{"compound": "Fe2Rh3Si", "space_group": "P-3m1", "method": "r2SCAN, harmonic", "lowest optical phonon at Γ (negative if imaginary) by r2SCAN [cm⁻¹]": 88, "highest phonon at Γ without the LO shift by r2SCAN [cm⁻¹]": 278, "lowest phonon among the waves that double the cell (negative if imaginary) by r2SCAN [cm⁻¹]": 65, "most imaginary phonon (negative, or 0 if there is none) by r2SCAN [cm⁻¹]": 0, "top of the phonon spectrum by r2SCAN [cm⁻¹]": 319, "mean phonon frequency by r2SCAN [cm⁻¹]": 194}
{"compound": "Hf2TiN4", "space_group": "P63/mmc", "method": "DFT (r2SCAN)", "net moment [μB per atom]": 0.00}
{"compound": "rhombohedral zinc thioaluminate (ZnAl2S4)", "space_group": "#155", "system": "(0001) facet", "method": "DFT (r2SCAN)", "surface energy [J/m²]": 0.30}
{"compound": "rhombohedral O6ReRu", "space_group": "#148", "method": "DFT (r2SCAN)", "density [g/cm³]": 6.41, "energy above competing phases [meV/atom]": 57, "cohesive energy [eV/atom]": 5.18, "states at Fermi level [per eV per atom]": 0.14}
{"compound": "BaCaSn2Sb4", "space_group": "P21/m", "method": "DFT (r2SCAN)", "volume [Å³ per atom]": 33.9}
{"compound": "tetragonal Ca3Co4LaN4", "space_group": "#111", "method": "DFT (r2SCAN)", "volume [Å³ per atom]": 15.3}
{"compound": "sulvanite-type copper tantalum selenide", "system": "(110) facet", "method": "r2SCAN+rVV10", "surface energy [J/m²]": 0.77}
{"compound": "cubic Co2Pd3", "space_group": "#213", "method": "DFT (r2SCAN)", "density [g/cm³]": 10.73, "energy above competing phases [meV/atom]": 28, "cohesive energy [eV/atom]": 4.35, "states at Fermi level [per eV per atom]": 0.88}
{"compound": "ZnTiN2", "space_group": "Pna21", "method": "DFT (r2SCAN)", "energy of formation [eV per atom]": -1.06}
{"compound": "triclinic NiSb2Te5", "space_group": "#1", "method": "r2SCAN+rVV10", "energy of formation [eV per atom]": -0.15}
{"compound": "hexagonal GeHfMn3Nb", "space_group": "#186", "system": "(11-22) facet", "method": "DFT (r2SCAN)", "surface energy [J/m²]": 1.94}
{"compound": "NaMo3Se3", "space_group": "P63/m", "method": "r2SCAN+rVV10", "volume [Å³ per atom]": 20.7}
{"compound": "monoclinic BiSc3Te6", "space_group": "#8", "method": "r2SCAN+rVV10", "energy of formation [eV per atom]": -1.13}
{"compound": "trigonal B3Ga2", "space_group": "#147", "method": "DFT (r2SCAN)", "net moment [μB per atom]": 0.00}
{"compound": "monoclinic As4HfNi4", "space_group": "#12", "method": "PET-MAD, harmonic, on a structure that the potential relaxed and DFT didn't", "lowest optical phonon at Γ (negative if imaginary) by a learned potential [cm⁻¹]": 94, "highest phonon at Γ without the LO shift by a learned potential [cm⁻¹]": 255, "lowest phonon among the waves that double the cell (negative if imaginary) by a learned potential [cm⁻¹]": 52, "most imaginary phonon (negative, or 0 if there is none) by a learned potential [cm⁻¹]": 0, "top of the phonon spectrum by a learned potential [cm⁻¹]": 277, "mean phonon frequency by a learned potential [cm⁻¹]": 168}
{"compound": "Hf2SiN4", "space_group": "Pmma", "method": "DFT (r2SCAN)", "net moment [μB per atom]": 0.00}
{"compound": "orthorhombic FeP3Si2", "space_group": "#44", "system": "(011) facet", "method": "DFT (PBEsol)", "surface energy [J/m²]": 0.60}
{"compound": "monoclinic Cu3GeO5", "space_group": "#10", "method": "DFT (r2SCAN)", "volume [Å³ per atom]": 10.3}
{"compound": "tetragonal cesium perchlorate (CsClO4)", "space_group": "#130", "method": "DFT (r2SCAN)", "shear modulus [GPa]": 9, "Young's modulus [GPa]": 23}
{"compound": "orthorhombic Fe4In2NaO12Sb", "space_group": "#51", "method": "r2SCANh", "theoretical band gap [eV]": 2.38}
{"compound": "monoclinic CGa8", "space_group": "#4", "method": "DFT (r2SCAN)", "volume [Å³ per atom]": 18.8}
{"compound": "orthorhombic indium vanadate (InVO4)", "space_group": "#50", "method": "DFT (r2SCAN)", "volume [Å³ per atom]": 10.8, "experiment": "InVO4 (Cmcm): volume = 13.53 Å³/atom (diffraction)"}
{"compound": "hexagonal In2Sn5V3", "space_group": "#191", "method": "DFT (r2SCAN)", "density [g/cm³]": 5.91, "energy above competing phases [meV/atom]": 183, "cohesive energy [eV/atom]": 3.41, "states at Fermi level [per eV per atom]": 0.64}
{"compound": "trigonal MoNi2Se5", "space_group": "#164", "method": "r2SCAN+rVV10", "energy of formation [eV per atom]": -0.34}
{"compound": "orthorhombic BLaNi", "space_group": "#55", "method": "DFT (r2SCAN)", "density [g/cm³]": 6.91, "energy above competing phases [meV/atom]": 149, "cohesive energy [eV/atom]": 5.21, "states at Fermi level [per eV per atom]": 0.51}
{"compound": "orthorhombic germanium telluride (GeTe)", "space_group": "#63", "method": "r2SCAN+rVV10", "bulk modulus [GPa]": 27, "experiment": "GeTe (R3m): bulk modulus = 49.9 GPa"}
{"compound": "tetragonal lanthanum diselenide (LaSe2)", "space_group": "#129", "method": "r2SCAN+rVV10", "net moment [μB per atom]": 0.00}
{"compound": "hexagonal O8Ti3Zn2", "space_group": "#186", "method": "the RPA on two polymorphs", "correction by the RPA to the energy above the start [meV per atom]": 0.0, "energy above the start by the RPA [meV per atom]": 0.0}
{"compound": "tetragonal GaGe2MgMn2", "space_group": "#99", "method": "DFT (r2SCAN)", "net moment [μB per atom]": 0.00}
{"compound": "orthorhombic Pt3Y5", "space_group": "#38", "system": "ISPIN = 1", "method": "DFT (r2SCAN)", "energy of formation [eV per atom]": -0.95}
{"compound": "rhombohedral niobium dioxyfluoride (NbO2F)", "space_group": "#146", "method": "DD-RSH-CAM with spin-orbit coupling", "theoretical excess of the least direct gap over the band gap by DD-RSH-CAM [eV]": 0.00}
{"compound": "cubic CrKTe2", "space_group": "#227", "method": "r2SCAN+rVV10", "net moment [μB per atom]": 0.75}